Simulation summary

When Tl4MgNb2O8 [#12] is calculated with an independent-particle absorption spectrum (r2SCAN, shifted to HSE06's gap), the calculated offset of the absorption edge above Eg is 0.33 eV, the optical birefringence at 589 nm is 0.025 and the refractive index at a wavelength of 589 nm is 2.19. We ran the Boltzmann equation for a metal (r2SCAN, scaled by Ziman's formula, with PBEsol's spin-orbit correction) on LuTh2H6 [#139] (spin-orbit: if heavy) and found that its r2SCAN Ziman electron-phonon resistivity at 77 K, SOC-corrected where applicable is 2.35 μΩ·cm. We ran HSE06 on CdZn2MoN4 [#31] and found that its calculated lowest direct bandgap is 3.48 eV. When La6YS8 [Fm-3m] is calculated with r2SCAN+rVV10, the E_form is -2.46 eV/atom. When PoSe3 [P2/m] is calculated with optB86b-vdW, the E_form is -0.04 eV/atom. When MgIn2SnN4 [#31] is calculated with r2SCAN+rVV10, the shear modulus μ is 60 GPa and the E is 158 GPa. When CdSb2I2 [#166] is calculated with r2SCAN+D4, the mean atomic volume is 36.6 Å³ per atom. When NaCl-type tin arsenide is calculated with r²SCAN, the shear modulus μ is 43 GPa and the E is 108 GPa. We ran Boltzmann equation in r2SCAN on La3TaO7 [#62] (temperature: 300) and found that its lattice thermal conductivity (κxx + κyy + κzz)/3 at 300 K in r2SCAN is 1.85 W/m·K, its lattice thermal conductivity along the least conductive direction at 300 K (BTE, r2SCAN) is 1.43 W/m·K, its κL,max/κL,min at 300 K (r2SCAN, BTE) is 1.71, its mean phonon Γ/ω (r2SCAN, 300 K) is 5.5 % and its relative coherence contribution to the lattice thermal conductivity at 300 K (BTE, r2SCAN) is 35.93 %. We ran r2SCAN+U on Bi2CuO4 (copper bismuth oxide) [#130] and found that its largest site-resolved magnetic moment is 0.65 μ_B, its magnetisation μ0M is 0.00 T and its E(lowest non-FM order) − E(FM) is -8 meV per magnetic atom. Experimentally, it has an ordered moment of 0.93 μB (for Cu, 1.5 K, neutron powder diffraction). When HfNb14O33 [P-4m2] is calculated with r2SCAN, for the best-conducting or the mean polarisation, the energy of the first plasmon for the polarisation of highest conductivity or averaged over polarisations is 1.87 eV. When Dy2Mn2BeB7 [#26] is calculated with r²SCAN, the E_form is -0.60 eV/atom. When GaO (gallium monoxide) [#61] (gap: G0W0, wavelength: 589, thickness: 500) is calculated with r2SCAN with independent particles and G0W0's gap, at long wavelengths, the n(0) (IPA) is 1.93 and the long-wavelength birefringence in the independent-particle approximation is 0.111. We ran r²SCAN on Al2Ge2O7 [C2/c] and found that its shear modulus μ is 67 GPa and its E is 171 GPa. When LiY2O3 [#71] is calculated with r²SCAN, the mean atomic volume is 11.9 Å³ per atom. When Ba2ZnSe3 [#62] is calculated with r2SCAN+rVV10, the E_form is -1.89 eV/atom. We ran r²SCAN on RbZr5N6 [#164] and found that its 300 K resistivity of 8-nm-wide square nanowires calculated with the r²SCAN functional is 55.0 μΩ·cm. We ran r²SCAN on Mg2BiI [I-42d] and found that its mass density is 4.26 g/cm^3, its energy above the lowest-energy combination of other phases is 136 meV per atom and its cohesive energy of the solid is 2.27 eV/atom. When MnOsAl4 [#123] is calculated with r²SCAN, the calculated electronic band gap is 0.00 eV. We ran r²SCAN on RbAg3Au2 [#65] and found that its E_form is -0.11 eV/atom. When Ba2Zr7O16 [#148] is calculated with r²SCAN, the κph,a (300 K, r2SCAN BTE) is 4.46 W/m·K, the phonon thermal conductivity along b at 300 K from r²SCAN Boltzmann transport calculations is 4.46 W/m·K, the c-axis lattice thermal conductivity at 300 K from the Boltzmann transport equation with r2SCAN is 5.93 W/m·K, the Λ50 at 300 K (phonon BTE, r2SCAN) is 35.8 nm, the average lattice thermal conductivity κL at 300 K without isotope scattering (Boltzmann transport equation, r2SCAN) is 4.97 W/m·K and the r2SCAN BTE 4ph share of heat-carrying phonon scattering at T = 300 K is 4.0 %. When the (2-1-13) surface of Mo3S3Br [R-3] is calculated with r2SCAN+rVV10, the work function is 5.05 eV. When the (111) surface of TaRu3C [Pm-3m] is calculated with r2SCAN+rVV10, the surface energy γ is 2.35 J/m2. We ran r2SCAN with spin-orbit coupling on CsGa11Sb12 [#5] and found that its valence-band-edge spin splitting calculated with r²SCAN is 12 meV, its VBM k-linear spin-splitting strength (r2SCAN+SOC) is 0.57 eV Å, its Rashba character of the spin texture around the valence band maximum in r²SCAN is 0.00 %, its CBM spin splitting (r2SCAN) is 19 meV and its valley splitting energy at the top of the valence band with the r2SCAN meta-GGA is 0.000 meV.